First-principles data

formula; space group; system; method; result; expt.
MnCoB; No. 189; -; GGA-PBE; "mass per unit volume 7.40 g/cc; E_hull (compound itself excluded from the hull) 21 meV/atom; cohesive energy of the solid 5.37 eV atom⁻¹; N(E_F) 0.42 per eV per atom"; -
CaBiO2Cl; No. 38; -; r2SCAN+rVV10; average volume per atom 19.5 A^3/atom; -
LiTlCuFeSe3; No. 28; -; r2SCAN meta-GGA; magnetic moment 0.00 Bohr magnetons per atom; -
BaPtAs; No. 198; -; r2SCAN+rVV10; formation enthalpy -1.15 eV atom⁻¹; -
VRe3; No. 223; (1 0 0) surface plane; r2SCAN meta-GGA; surface energy γ 3.05 J m⁻²; -
Cs2K3AgAs2; No. 160; -; r2SCAN+rVV10; magnetic moment 0.00 Bohr magnetons per atom; -
Yb2O3; P-3m1; -; r2SCAN meta-GGA; formation enthalpy -3.40 eV atom⁻¹; Yb2O3 (Ia-3): formation enthalpy -1816 kJ/mol (298 K)
ZrTeO4F2; No. 1; -; r2SCAN meta-GGA; magnetic moment 0.00 Bohr magnetons per atom; -
Ga2Sn5S11; No. 164; -; r2SCAN meta-GGA; "mass per unit volume 4.21 g/cc; E_hull (compound itself excluded from the hull) 77 meV/atom; cohesive energy of the solid 3.54 eV atom⁻¹; N(E_F) 0.12 per eV per atom"; -
CrSiO3; No. 51; -; r2SCAN+U; magnetic moment 0.00 Bohr magnetons per atom; -
CaHBO3; P21; -; HSE06 hybrid DFT; "calculated lowest direct bandgap 6.37 eV; mass per unit volume 2.54 g/cc; E_hull (compound itself excluded from the hull) 9 meV/atom"; -
Co2BeGe2; No. 139; -; r2SCAN meta-GGA; average volume per atom 11.9 A^3/atom; -
Si7O2N7H3; No. 1; -; GGA-PBEsol; average volume per atom 12.9 A^3/atom; -
Hf3Pt3Si2; Cmcm; -; GGA-PBE; magnetic moment 0.00 Bohr magnetons per atom; -
Na2GaBO4; No. 7; -; r2SCAN meta-GGA; "mass per unit volume 3.69 g/cc; E_hull (compound itself excluded from the hull) 53 meV/atom; cohesive energy of the solid 5.01 eV atom⁻¹"; -
SiO2; Pm; -; GGA-PBE; calculated lowest direct bandgap 5.61 eV; SiO2 (P42/mnm): optical gap 8.75 eV (single crystal, 290 K, optical absorption threshold)
Ag2Sn2Te3; P-3m1; -; r2SCAN+rVV10; calculated energy gap 0.48 eV; -
K2HfZr3O9; No. 11; -; r2SCAN meta-GGA; "mass per unit volume 4.91 g/cc; cohesive energy of the solid 6.70 eV atom⁻¹"; -
TaPt2; No. 139; -; r2SCAN, harmonic; "minimum optical phonon frequency at q = 0 (r2SCAN, imaginary given as negative) 110 cm^-1; frequency of the top phonon branch at Γ at the r2SCAN level, ignoring LO-TO splitting 180 cm^-1; min. cell-doubling phonon freq. (r2SCAN, imaginary as negative) -33 cm^-1; r²SCAN minimum phonon frequency (negative if imaginary, otherwise set to 0) -33 cm^-1; highest r2SCAN phonon frequency 190 cm^-1"; -
TlSrBr3; Pnma; -; r2SCAN meta-GGA; formation enthalpy -1.85 eV atom⁻¹; -
Rb2PbO3; Cmc21; -; r2SCAN meta-GGA; calculated energy gap 1.89 eV; -
PBr4; Cm; -; r2SCAN+D4; average volume per atom 34.8 A^3/atom; -
LiMoSe2; P-1; -; r2SCAN meta-GGA; "mass per unit volume 6.11 g/cc; E_hull (compound itself excluded from the hull) 67 meV/atom; cohesive energy of the solid 3.97 eV atom⁻¹"; -
Fe5O8; No. 5; -; r2SCAN meta-GGA; formation enthalpy -1.49 eV atom⁻¹; -